According to r²SCAN, ZrO2 (space group R-3) has a volumetric mass density of 5.37 g/cm^3, a decomposition energy ΔE_d (compound minus competing phases) of 126 meV atom⁻¹ and a crystal binding energy relative to isolated atoms of 7.41 eV/atom. Measurements on ZrO2 (baddeleyite, P21/c) find a density of 5.89 g/cm³ (specific gravity). Measurements on ZrO2 (monoclinic, P21/c) find a cohesive energy of 7.562 eV per atom (0 K).
At the r2SCAN+rVV10 level, monoclinic Ta2SiTe4 (space group P2_1/c) shows a shear modulus of elasticity of 29 GPa and a tensile modulus of 70 GPa.
According to r²SCAN, the cubic VIrSi (331) surface (space group F-43m) (remark: may be polar) has a surface energy σ of 2.50 J/m^2.
According to r2SCAN+rVV10, trigonal Rb2PrTe2Br (space group P-3m1) has a volumetric mass density of 4.52 g/cm^3 and a decomposition energy ΔE_d (compound minus competing phases) of 4 meV atom⁻¹.
At the GGA-PBEsol level, LaSi (space group Cmcm) shows a volumetric mass density of 5.61 g/cm^3 and a total DOS at the Fermi energy of 0.80 per eV per atom. In experiments on LaSi (Pnma), the density is 5.43 g/cm³ (X-ray).
At the r²SCAN level, InAs3O9 (space group Pna21) shows a shear modulus of elasticity of 20 GPa and a tensile modulus of 50 GPa.
According to HSE, tetragonal CsScTe4 (space group P4/nbm) has a computed direct gap E_g^dir of 1.14 eV and a computed SOC-corrected band gap of 0.36 eV.
At the r2SCAN+rVV10 level, monoclinic RbGaTe2 (space group C2/c) shows an average surface energy of the equilibrium crystal shape of 0.31 J/m^2, a surface area fraction of the dominant form on the equilibrium crystal shape of 29 %, a flatness of the Wulff polyhedron of 1.37, an elongation of the Wulff polyhedron of 1.01, a sphericity of the Wulff shape of 0.92 and a formation energy of a 5 nm nanoparticle of -0.756 eV/atom.
According to r²SCAN, ErPt2Ga (space group P63/mmc) has an atomic volume of 18.2 Å³/atom.
According to r2SCAN+rVV10, AgSn4Se5 (space group I4/m) has a volumetric mass density of 6.46 g/cm^3, a decomposition energy ΔE_d (compound minus competing phases) of 35 meV atom⁻¹, a crystal binding energy relative to isolated atoms of 3.45 eV/atom and a total DOS at the Fermi energy of 0.29 per eV per atom.
At the r2SCAN+U level, bismuth iron garnet (BIG) shows a site magnetic moment (max.) of 3.97 μ_B, a magnetic polarization J of 0.23 T and a FM stabilisation energy against the most favourable competing order of -209 meV per magnetic atom. Measurements on Bi3Fe5O12 (garnet, Ia-3d) find a saturation magnetisation of 0.12 T (reactive ion beam sputtered film on Gd3ScGa5O12).
According to r²SCAN, monoclinic (NH4)2Cd4ClF9 (space group P2_1/m) has a volumetric mass density of 4.38 g/cm^3, a decomposition energy ΔE_d (compound minus competing phases) of 33 meV atom⁻¹ and a crystal binding energy relative to isolated atoms of 3.35 eV/atom.
According to GGA-PBEsol, orthorhombic NbNi6IrPt3ZnAl8 (space group Imm2) has a shear modulus of elasticity of 77 GPa and a tensile modulus of 204 GPa.
At the r²SCAN level, a hydrogen interstitial defect (H(i)) in orthorhombic MoIrB (space group Pnma) shows a H binding energy (one added atom) of -0.80 eV, a lattice volume expansion due to a single hydrogen interstitial of 12.0 Å³ and a change in total magnetization of the cell upon insertion of one H atom of 0.00 μ_B.
At the HSE level, trigonal Mg10(CN2)9BrCl (space group P3m1) shows a computed direct gap E_g^dir of 3.61 eV.
According to r²SCAN, orthorhombic YbWO4 (space group Pbcn) has a bulk modulus B of 117 GPa.
According to HSE06, as a correction to r2SCAN, the orthorhombic Sc2TiO5 (110) surface (space group Cmc2_1) has an EA (HSE06) of 2.41 eV and an ionisation energy calculated with HSE06 of 7.40 eV.
At the HSE level, triclinic CuTaS3 (space group P-1) shows a computed energy gap of 0.57 eV. In the lab, CuTaS3 (Pnma) shows a band gap of 1.24 eV (photoluminescence).
According to r²SCAN, Na7O2(PO4) (space group Pna21) has an atomic volume of 13.6 Å³/atom.
At the r²SCAN level, tetragonal aluminium orthophosphate (AlPO4) (space group I4_1/a) shows a bulk modulus B of 62 GPa. When AlPO4 (α-quartz type, P3121) is measured, the bulk modulus is 29.3 GPa (298 K, adiabatic, Hill average from single-crystal constants, ultrasonic pulse).
According to GW (G0W0@r2SCAN), scheelite-type hafnium germanate has a computed energy gap of 6.86 eV.
At the r²SCAN level, the (001) surface of CaCu2GeS4 (space group I-42m) (remark: may be polar) shows a surface energy σ of 0.96 J/m^2.
At the r2SCAN+U+rVV10 level, monoclinic CuAlO(AsO4) (space group P2_1/m) shows a volumetric mass density of 4.19 g/cm^3 and a decomposition energy ΔE_d (compound minus competing phases) of 73 meV atom⁻¹. Measurements on CuAlO(AsO4) (urusovite, P21/c) find a density of 3.93 g/cm³ (calculated from X-ray cell).
At the Boltzmann equation in r2SCAN level, hexagonal ZnWN2 (space group P6_3mc) (temperature: 300) shows a mean ratio of phonon line width to phonon frequency at room temperature (DFT-BTE, r2SCAN) of 1.18 % and an off-diagonal fraction κ_OD/κ_L at room temperature (BTE, r2SCAN) of 0.40 %.